Calculated properties

With DFT (r2SCAN), we obtain for SnCu₂K₆As₄ [I222] an atomic volume of 30.6 Å³ per atom. Experiment gives TaCuRb2S4 (Fddd) a volume of 28.19 Å³/atom (diffraction). Calculations on TaCuRb₂S₄ [Fddd] with DFT (r2SCAN) yield an atomic volume of 28.6 Å³ per atom. Calculations on LiFeSe2 [I-42d] with r2SCAN+rVV10 yield an atomic volume of 22.6 Å³ per atom. Calculations on CuNaK₂F₆ [Fm3̄m] with DFT (r2SCAN) yield an atomic volume of 13.7 Å³ per atom.